Ba2Mg4CoPt (No. 38), periodic 1/1 multilayer; r²SCAN (remark: doubtful: it includes the strain energy of another functional's geometry); ΔE_f: -0.22 eV per atom
PdPtSi (P4/nmm), 1 + 1 superlattice; AM05; mean atomic volume: 15.1 A^3/atom
FePtCo2Mn4Pd4 (No. 1), periodic 4/4 multilayer; MACE-MPA-0 (machine-learned potential); mean atomic volume: 13.9 A^3/atom
A15 Mo3Ga; HSE; calculated E_g: 0.00 eV [expt.: band gap 0 eV (a metal, no gap)]
Zr3Ta3AlIr (No. 146), periodic 1/1 multilayer; LDA (VWN); electronic density of states near the Fermi level (within about 0.4 eV): 0.739 states/eV per atom
FeCoSi (No. 62); r²SCAN (remark: doubtful: it relaxed to a cell whose proportions differ from the given one's by over 8%); mean atomic volume: 11.4 A^3/atom
Co2PtAl3 (P4/mmm); GGA-PBEsol; C33: 259.6 GPa; C44: 118.3 GPa; maximum zone-centre phonon frequency ω_max of the modelled cell: 385.8 cm⁻¹; Hill-averaged Poisson ratio: 0.277; longitudinal wave velocity of the polycrystalline aggregate: 6.154 km/s; polycrystalline transverse sound velocity: 3.418 km/s
BaSrMgZnSi2 (Pm), 2 + 2 superlattice; r²SCAN; calculated E_g: 0.00 eV
Cd4Ag (No. 87); PET-MAD-S 1.6 (machine-learned potential); G_H: 11.27 GPa; isotropic Young's modulus in the Voigt–Reuss–Hill (VRH) scheme: 31.93 GPa; C11: 81.66 GPa; C12: 56.12 GPa; C13: 54.86 GPa; C33: 82.06 GPa
Nb2V2Pt (No. 13), periodic 2/2 multilayer; PET-MAD-S 1.6 (machine-learned potential); mean atomic volume: 15.6 A^3/atom
ZrIn3 (I4/mmm); AM05; electronic density of states near the Fermi level (within about 0.4 eV): 0.314 states/eV per atom
BaPtGaGe2 (No. 107); HSE; ΔE_f: -0.71 eV per atom
B2 CoAl (Pm-3m); GGA-PBEsol; mean atomic volume: 11.2 A^3/atom
MoPtPd (No. 44); MS-B86bl (remark: doubtful: it includes the strain energy of another functional's geometry); ΔE_f: -0.30 eV per atom
L10 CoNi (P4/mmm), 1 + 1 superlattice; GGA-PBEsol; density: 9.421 g/cc; mean nearest-neighbour distance: 2.422 Å; unit cell dimension a: 2.422 Å; lattice parameter c: 3.536 Å; avg. distance from Ni to its 12 NNs: 2.448 Å; avg. distance from Co to its 12 NNs: 2.448 Å
Ca2AgMg (No. 11); r2SCAN+D3(BJ); mean atomic volume: 28.3 A^3/atom
L12 Ni3Mn; r²SCAN (remark: doubtful: it includes the strain energy of another functional's geometry); ΔE_f: -0.20 eV per atom
CrFePt6 (No. 123), periodic 1/1 multilayer; PET-OMat-S (machine-learned potential); mean atomic volume: 14.9 A^3/atom
SnSb (Pmna), 4 + 4 superlattice; OFR2; electronic density of states near the Fermi level (within about 0.4 eV): 0.495 states/eV per atom
AgCuCdSnSe2S2 (No. 81), periodic 2/2 multilayer; revPBE0; median energy of optical transitions: 5.611 eV
Y3ZnN (No. 123); r²SCAN; unit cell dimension a: 3.520 Å; lattice parameter c: 8.458 Å; density: 5.485 g/cc; mean nearest-neighbour distance: 2.581 Å; avg. distance from Zn to its 8 NNs: 3.057 Å
TaTiCo2 (No. 47), periodic 3/3 multilayer; r²SCAN; electronic density of states near the Fermi level (within about 0.4 eV): 0.560 states/eV per atom; spin polarization near E_F: 54.78 %; maximum spin magnetic moment on a single atom: 1.702 Bohr magnetons
CeAuSbBi (Pmm2); r²SCAN; electronic density of states near the Fermi level (within about 0.4 eV): 0.878 states/eV per atom; spin polarization near E_F: 63.06 %; maximum spin magnetic moment on a single atom: 0.842 Bohr magnetons
MgCdTe2 (No. 164), periodic 3/3 multilayer; HSE (remark: doubtful); calculated E_g: 0.27 eV